Computed values

PET-OMat-S (machine-learned potential) gives tetragonal CuInV$_2$O$_6$ [P4/mmm] (remark: without LO-TO splitting) a highest zone-center phonon of 786 cm-1. In the lab, WSe2 (P63/mmc) at ambient pressure shows a volume of 20.15 Å³/atom (diffraction). PBE+D3(BJ) predicts that 2H-tungsten diselenide (at 1 GPa) has a volume of 19.5 Å³/atom. DFT (PBEsol) gives NbW [Pm-3m] a formation energy of -0.05 eV/atom. DFT (PBE) gives cubic Hg$_4$SeTe$_3$ [P$\bar{4}$3m] a lowest optical phonon at the zone centre (negative if imaginary) of 12.79 cm⁻¹. DFT (PBE) gives orthorhombic Hf$_2$ZrSiO$_8$ [Pmm2] a formation energy of -2.98 eV/atom. PET-MAD-S 1.6 (machine-learned potential) gives rhombohedral LiBiCl$_6$ [R$\bar{3}$] an elastic constant C44 of 10.61 GPa, a Poisson's ratio (Hill average) of 0.228, a longitudinal speed of sound in a polycrystal of 2.881 km/s, a transverse speed of sound in a polycrystal of 1.710 km/s and an elastic Debye temperature of 191.9 K. revTPSS predicts that Ca2TiRuO6 [Pmm2] has a calculated band gap of 0.00 eV. DFT (PBE) gives tetragonal Hf$_2$ZrTiO$_8$ [P$\bar{4}$2m] a volume of 10.9 Å³/atom. PET-OMAD-S (machine-learned potential) predicts that monoclinic Pb$_3$Ge$_5$ [Pm] has a bulk modulus of 45 GPa. DFT (PBEsol) predicts that B2 ruthenium monosilicide (remark: without LO-TO splitting) has a highest zone-center phonon of 241 cm-1. In experiments on MnS (α, Fm-3m) at ambient pressure, the ordered moment is 5 μB (for Mn, 4.2 K). DFT (PBEsol) predicts that hexagonal MnS (manganese(II) sulfide) [P6$_3$/mmc] (at 2 GPa) has a density of states within about 0.2 eV of the Fermi level of 0.590 states/eV per atom, a spin polarisation near the Fermi level of -18.85 % and a largest spin moment on one atom of 1.933 μB. WC predicts that trigonal W$_2$Sn$_3$S$_5$Se$_5$ [P3m1] has a density of states within about 0.4 eV of the Fermi level of 0.308 states/eV per atom. r2SCAN meta-GGA predicts that bixbyite indium(III) oxide (-3% biaxial strain in the (001) plane) (remark: doubtful: two programs disagree under PBEsol) has an energy relative to the unstrained cell of 19.98 meV/atom. MACE-MPA-0 (machine-learned potential) gives trigonal CdZn$_5$O$_6$ [P3m1] (+0.5% biaxial strain in the (0001) plane) a volume of 13.2 Å³/atom. PET-MAD-S 1.6+D3(BJ) (machine-learned potential) gives rhombohedral Cd$_4$SeTe$_3$ [R3m] a volume of 33.0 Å³/atom. revPBE predicts that cubic CaCl$_2$ (calcium chloride) [Fm$\bar{3}$m] (+3.38% shear strain between [110] and [001]) has an energy relative to the unstrained cell of 0.457 meV/atom and a shear stress of 0.127 GPa.